DFT (PBE) gives Na2ZnSi2O6 (Fdd2) (+2.25% strain applied along the [010] axis) an average volume per atom of 13.5 Å^3/atom. Experimentally, unstrained Na2ZnSi2O6 (Fdd2) has a volume of 12.87 Å³/atom (diffraction).